{"formula": "2H-WSSe", "case": "two-dimensional (2D) nanosheet, 1 layer", "xc": "vdW-DF-cx", "remark": "doubtful", "electron affinity χ [eV]": 3.5}
{"formula": "monoclinic Ga2S3", "sg": "Cc", "case": "(010) surface, 6.6 Å film", "xc": "GGA-PBE", "electron affinity χ [eV]": 4.1}
{"formula": "In2Ga3As5", "sg": "C2", "case": "(100) surface, 18.5 Å film", "xc": "GGA-PBEsol", "electron affinity χ [eV]": 3.9}
{"formula": "ordered Hf₀.₅Zr₀.₅O₂", "case": "thin film exposing the (010) face, about 10 Å thick (on the ordered crystal's own axes), with S for the outermost O", "xc": "r²SCAN", "electron affinity χ [eV]": 4.6}
{"formula": "alpha-GeTe", "sg": "R3m, no. 160", "case": "(112̄0)-oriented surface, 8.4 Å film", "xc": "r²SCAN", "electron affinity χ [eV]": 4.1, "lab value": "GeTe (R3m): electron affinity 4.2 eV (2e+20 carriers per cm³, from Al-Al2O3-GeTe junction, tunnelling)"}
{"formula": "BaAg₂S₂", "sg": "P3̄m1, no. 164", "case": "(101̄1)-oriented surface, 13.5 Å film", "xc": "HSE06@PBE", "electron affinity χ [eV]": 3.7}
{"formula": "Ga₆TeSe₅", "case": "two-dimensional (2D) nanosheet", "xc": "GGA-PBE", "remark": "doubtful", "electron affinity χ [eV]": 3.8}
{"formula": "PbTe", "case": "(010) film, about 8 Å thick, with S for the outermost Te", "xc": "rSCAN", "electron affinity χ [eV]": 4.1}
{"formula": "tetragonal LaNbO₄", "case": "(001)-oriented surface, 8.6 Å film", "xc": "optB88-vdW", "electron affinity χ [eV]": 3.0}
{"formula": "ordered K₀.₅Na₀.₅H", "case": "thin film exposing the (110) face, about 10 Å thick ({100} on the underlying cubic axes)", "xc": "LAK", "electron affinity χ [eV]": 0.6}
{"formula": "NaCl-type SrTe", "case": "(110)-oriented surface, 14.0 Å film", "xc": "HSE06+D3(BJ)", "electron affinity χ [eV]": 2.4, "lab value": "SrTe (Fm-3m): electron affinity 2.4 eV (temperature dependence of conductivity and thermionic emission)"}
{"formula": "TiO₂", "sg": "Pnma, no. 62", "case": "(001)-oriented surface, 13.5 Å film", "xc": "GGA-PBEsol", "electron affinity χ [eV]": 4.0, "lab value": "TiO2 (phase not stated): electron affinity 3.9 eV"}
{"formula": "P", "case": "substitutional germanium dopant (Ge_P) in a sheet, 1 in 32", "xc": "r²SCAN", "electron affinity χ [eV]": 5.2}
{"formula": "ordered Sc₀.₅In₀.₂₅Al₀.₂₅N", "sg": "C2/m, no. 12", "case": "(010)-oriented surface, 7.9 Å film", "xc": "GGA-PBE", "electron affinity χ [eV]": 3.4}
{"formula": "GaAs", "case": "(110)-oriented surface, 6.1 Å film", "xc": "GGA-PBE", "electron affinity χ [eV]": 4.7, "lab value": "electron affinity 4.07 eV (single crystal, (110) face, photoelectric threshold minus gap)"}
{"formula": "ScSbSeTe₂", "sg": "R3m, no. 160", "case": "two-dimensional (2D) nanosheet, 2 layers", "xc": "r2SCAN+D3(BJ)", "remark": "doubtful", "electron affinity χ [eV]": 4.0}